r2SCAN run on orthorhombic Bi₄Sr₃(114) surface [Cmcm, orthorhombic] finished: surface energy = 0.43 J/m2
evGW0 run on orthorhombic AlZn₂O₂N [Cmc2₁, orthorhombic] finished: computed band gap = 4.21 eV
r²SCAN, with faces that a learned potential relaxed and DFT didn't run on La6IrO12 [R-3] finished: formation energy of a 5 nm particle, from slabs that a learned potential relaxed and DFT didn't = -2.998 eV per atom
r²SCANh run on rhombohedral Sr₂AsBr [R3̄m, rhombohedral] finished: magnetic moment = 0.00 μB/atom
r²SCAN, against HSE06's band edges run on monoclinic Sn₂Be₂AsP₃ [C2, monoclinic], Ga incorporated on the P sublattice finished: defect's donor level, below the conduction-band bottom = 1.25 eV, defect's acceptor level, above the valence-band top = 0.89 eV, defect's deepest level, from the nearer band edge = 0.59 eV
r2SCAN run on TiFe [Pm-3m] finished: volume = 12.7 Å³/atom [lab value: volume = 13.18 Å³/atom (diffraction)]
r2SCAN run on orthorhombic Sn₂PdY [Cmcm, orthorhombic] finished: formation energy = -0.71 eV/atom
HSE06 run on 24R-SiC [R3m] finished: magnetic moment = 0.00 μB/atom
HSE06 with spin-orbit coupling where it matters, at 300 K run on monoclinic ZnCu₂GeTe₂S₂ [C2, monoclinic] finished: density-of-states mass of the holes in HSE06 = 0.63 mₑ
RPBE run on tetragonal SnCe₂O₂(103) surface [I4/mmm, tetragonal] finished: adsorption energy of H by RPBE = -0.08 eV
DD-r²SCANH with spin-orbit coupling run on tetragonal MgCu₂GeTe₄ [I4̄2m, tetragonal] finished: computed band gap = 0.69 eV
HSE06 run on YTiSbO6 [P-31c] finished: computed least direct gap = 4.81 eV
r2SCAN run on cubic AgSc₃N(310) surface [Pm3̄m, cubic] finished: surface energy = 1.57 J/m2
PBEsol run on monoclinic TaCuO₃ [C2/m, monoclinic] finished: shear modulus = 28 GPa, Young's modulus = 71 GPa
r2SCAN run on trigonal Ga₆CuPd₂(011̄1) surface [P3̄m1, trigonal] finished: surface energy = 0.95 J/m2
r²SCAN+rVV10 run on RbCdBr3 [Pnma] finished: density = 4.73 g/cm³, energy above competing phases = -24 meV/atom, cohesive energy = 2.78 eV/atom [lab value: density = 4.68 g/cm³ (NH4CdCl3 type)]
HSE06 run on CuBC4N4 [P-43m] finished: computed least direct gap = 4.98 eV
r2SCAN run on L12 FePd3 [Pm-3m] finished: density = 10.81 g/cm³, energy above competing phases = 2 meV/atom, cohesive energy = 4.39 eV/atom, states at Fermi level = 0.46 per eV per atom
PBEsol run on cubic AgFe₆₄Si₆₃ [Pm3̄m, cubic] finished: formation energy = -0.60 eV/atom
r²SCAN+rVV10 run on triclinic PtCd₁₅Hg₈Se₁₆S₈ [P1, triclinic] finished: magnetic moment = 0.00 μB/atom
r²SCAN+rVV10 run on tetragonal GaZn₂Nb(110) surface [P4/mmm, tetragonal] finished: surface energy = 2.19 J/m2
r2SCAN run on triclinic Ga₃In₂₈BO₄₈ [P1̄, triclinic] finished: magnetic moment = 0.00 μB/atom
the study of adsorption in HSE06+D4 (starting from r²SCAN+rVV10's structures) run on monoclinic Zn₂CdTe₃(010) surface [Cc, monoclinic] finished: adsorption energy of CO by HSE06+D4 = -0.33 eV
r2SCAN run on trigonal niobium subcarbide [P3̄m1, trigonal] (remark: −2.83 eV on another face) finished: adsorption energy of O by r2SCAN = -3.32 eV
HSE06 run on orthorhombic PbCa₃S₄ [Pmmm, orthorhombic] finished: computed least direct gap = 2.82 eV, computed band gap with spin-orbit coupling = 2.06 eV
r2SCAN run on monoclinic Zr₄N₃(101) surface [C2/m, monoclinic] finished: surface energy = 1.65 J/m2
r2SCAN run on Y2Cu3Si [Pmm2], (102) surface finished: surface energy = 1.17 J/m2
r²SCAN+rVV10 run on trigonal CdSb₄Te₇(101̄2) surface [P3̄m1, trigonal] finished: surface energy = 0.41 J/m2
r2SCAN run on tetragonal Ru₂ZrY(112) surface [P4/mmm, tetragonal] finished: surface energy = 2.07 J/m2
RPBE run on Nb3Al2C [P4132], (110) surface finished: adsorption energy of H by RPBE = -0.85 eV
G0W0 from r²SCAN (with r²SCAN's spin-orbit coupling added) run on rhombohedral ordered ZnSe₀.₇₅S₀.₂₅ [R3m, rhombohedral] finished: computed excess of the least direct gap over the band gap by G0W0 with spin-orbit coupling = 0.00 eV
RPBE run on orthorhombic WVAsP(011) surface [Pmn2₁, orthorhombic] finished: adsorption energy of H by RPBE = -0.84 eV, adsorption energy of OH by RPBE = -1.08 eV, adsorption energy of H less that of OH by RPBE = 0.24 eV